[r2SCAN] Rb2CdNiF6 (Fm-3m) (remark: not the ground state): a-axis length = 8.463 Å
[r2SCAN] intermetallic Cu₄Sn₃Bi (Pmm2, #25), Cd dopant on a Bi site (CdBi), site fraction 1/4: a-axis length = 4.182 Å, b-axis length = 5.041 Å, c = 7.238 Å, average of the 6 shortest interatomic distances from the doping site = 2.738 Å, relative change in volume per atom = -1.396 %
[r2SCAN] Ga₄BAs₅ (R3m, #160), Al dopant on a B site (AlB), site fraction 1/4: a-axis length = 3.927 Å, c = 48.02 Å, average of the 4 shortest interatomic distances from the doping site = 2.499 Å, relative change in volume per atom = 2.002 %
[r2SCAN] intermetallic Y₃Fe₂Co₆Ni (C2/m, #12): a-axis length = 8.771 Å, b-axis length = 5.064 Å, c = 8.539 Å
[r2SCAN] Ba2BiNbO6 (C2/c), Mg substituting for Bi, 1 in 4: a-axis length = 8.447 Å, b-axis length = 8.494 Å, c = 8.455 Å, average of the 6 shortest interatomic distances from the doping site = 2.208 Å, relative change in volume per atom = -3.751 %
[r2SCAN] tantalum silicide Ta₃Si (P1, #1), Ti dopant on a Ta site (TiTa) (4-fold site), site fraction 1/24: a-axis length = 5.112 Å, b-axis length = 7.688 Å, c = 7.684 Å, average of the 4 shortest interatomic distances from the doping site = 2.616 Å, relative change in volume per atom = -0.190 %
[r2SCAN] OsCd₂C₆N₆ (P-31m, #162), S dopant on a N site (SN), site fraction 1/18: a-axis length = 6.452 Å, c = 6.605 Å, d_avg (doped site to nearest atom) = 1.567 Å, relative change in volume per atom = 2.620 %
[r2SCAN] intermetallic Mg₂NiCu₃ (R-3m, #166), Ca dopant on a Mg site (CaMg), site fraction 1/8: a-axis length = 4.896 Å, c = 12.16 Å, average of the 16 shortest interatomic distances from the doping site = 2.974 Å, relative change in volume per atom = 2.313 %
[r2SCAN] intermetallic FePd₂Ni₇ (P2/m, #10), In dopant on a Pd site (InPd), site fraction 1/6: a-axis length = 6.241 Å, b-axis length = 2.594 Å, c = 7.524 Å, average of the 12 shortest interatomic distances from the doping site = 2.639 Å, relative change in volume per atom = 1.038 %
[r2SCAN] magnesium molybdenum sulfide MgMo₃S₄ (P-1, #2), Sc dopant on a Mg site (ScMg), site fraction 1/4: a-axis length = 6.571 Å, b-axis length = 6.615 Å, c = 6.710 Å, average of the 5 shortest interatomic distances from the doping site = 2.603 Å, relative change in volume per atom = 0.072 %
[r2SCAN] columbium, Pd on a lattice site (PdNb), site fraction 1/32: a-axis length = 3.297 Å, average of the 8 shortest interatomic distances from the doping site = 2.859 Å, relative change in volume per atom = -0.677 %
[r2SCAN] Ti2Ge (I4/mcm), Al substituting for Ge, 1 in 8: a-axis length = 6.206 Å, c = 5.057 Å, average of the 10 shortest interatomic distances from the doping site = 2.656 Å, relative change in volume per atom = 0.568 %
[r2SCAN] ecandrewsite (zinc metatitanate), Ag dopant on a Zn site (AgZn), site fraction 1/8: a-axis length = 5.093 Å, c = 13.99 Å, average of the 6 shortest interatomic distances from the doping site = 2.236 Å, relative change in volume per atom = 1.710 %
[r2SCAN] Ag₂AlBO₄ (I-4, #82), Cd dopant on an Al site (CdAl), site fraction 1/4: a-axis length = 4.828 Å, c = 7.685 Å, average of the 4 shortest interatomic distances from the doping site = 2.148 Å, relative change in volume per atom = 3.102 %
[r2SCAN+D3(BJ)] 1T-platinum disulphide: a-axis length = 3.547 Å [observed: a = 3.54, c = 5.02 Å (CdI2 type (C6))]
[r2SCAN] V2Ir9Cu (P4/mmm): a-axis length = 3.807 Å, c = 11.42 Å
[HSE06] Cs₃HSe₂O₈ phase III, P dopant on an O site (PO) (site 2 of 3), x_P = 3.12%: a-axis length = 11.24 Å, b-axis length = 6.379 Å, c = 8.921 Å, d_avg (doped site to nearest atom) = 1.434 Å, relative change in volume per atom = 1.084 %
[r2SCAN] MgSc14Hf (P4/mmm): a-axis length = 6.520 Å, c = 9.292 Å
[PBEsol] intermetallic Y₆RuIn₂ (P31m, #157), Gd dopant on an Y site (GdY) (14-fold site), site fraction 1/18: a-axis length = 8.494 Å, c = 3.819 Å, average of the 2 shortest interatomic distances from the doping site = 2.781 Å, relative change in volume per atom = -0.001 %
[r2SCAN] cadmium palladium platinum oxide CdPdPt₂O₆ (Cmmm, #65), Bi dopant on a Cd site (BiCd), site fraction 1/4: a-axis length = 7.215 Å, b-axis length = 10.28 Å, c = 3.216 Å, average of the 8 shortest interatomic distances from the doping site = 2.448 Å, relative change in volume per atom = 2.030 %
[r2SCAN] GdFeO3-type bismuth manganese trioxide: a-axis length = 5.630 Å, b-axis length = 7.778 Å, c = 5.422 Å, ρ = 8.726 g/cc, ⟨dNN⟩ = 2.065 Å, shortest interatomic contact = 2.002 Å [observed: BiMnO3 (perovskite): density 8.43 g/cm³ (from unit-cell volume)]
[r2SCAN] ordered GaAs₀.₆₂₅Sb₀.₃₇₅ (Pmm2, #25): a-axis length = 4.138 Å, b-axis length = 8.279 Å, c = 11.65 Å
[r2SCAN] beta-mercury(II) sulfide, Sb dopant on a S site (SbS), site fraction 1/16: a-axis length = 5.963 Å, average of the 4 shortest interatomic distances from the doping site = 2.692 Å, relative change in volume per atom = 1.773 %
[PBEsol] intermetallic HfVMn₄ (F-43m, #216), Y dopant on a Hf site (Y_Hf), site fraction 1/4: a-axis length = 6.734 Å, average of the 16 shortest interatomic distances from the doping site = 2.865 Å, relative change in volume per atom = 1.606 %
[PBEsol] In₃N₂P (Cmc2₁, #36), Ti dopant on an In site (TiIn) (site 3 of 3), site fraction 1/12: a-axis length = 3.685 Å, b-axis length = 19.63 Å, c = 5.947 Å, average of the 2 shortest interatomic distances from the doping site = 1.968 Å, relative change in volume per atom = -2.267 %
[r2SCAN] titanium trialuminide (I4/mmm, #139), Zr dopant on a Ti site (ZrTi) (site 1 of 2), x_Zr = 25%: a-axis length = 3.888 Å, c = 33.89 Å, average of the 12 shortest interatomic distances from the doping site = 2.870 Å, relative change in volume per atom = 2.820 %
[r2SCAN] Zr3FeSi3 (C2/m), Co substituting for Fe, 1 in 6: a-axis length = 9.921 Å, b-axis length = 3.858 Å, c = 12.87 Å, average of the 4 shortest interatomic distances from the doping site = 2.295 Å, relative change in volume per atom = -0.082 %
[r2SCAN] barium gold phosphide Ba₈Au₂P (C2/m, #12): a-axis length = 14.10 Å, b-axis length = 10.21 Å, c = 8.053 Å, ρ = 4.590 g/cc, ⟨dNN⟩ = 3.192 Å, conventional unit cell angle β = 108.1 degrees
[PBEsol] Cr2MoVO6 (R3): a-axis length = 4.710 Å, c = 14.78 Å
[r2SCAN] intermetallic Mg₂ZrRh (F-43m, #216): a-axis length = 6.609 Å
[HSE06] layered antiperovskite Li₇O₂Br₃: a-axis length = 3.921 Å, c = 21.69 Å [observed: a = 4.035, c = 21.61 Å (diffraction)]
[r2SCAN+D3(BJ)] VBr₂I (Cmcm, #63), Cl dopant on a Br site (Cl_Br), site fraction 1/16 (remark: doubtful: the cells may be in different spin or electronic states, so their differences needn't come from the stated change): a-axis length = 11.31 Å, b-axis length = 6.928 Å, c = 6.264 Å, relative change in volume per atom = -0.149 %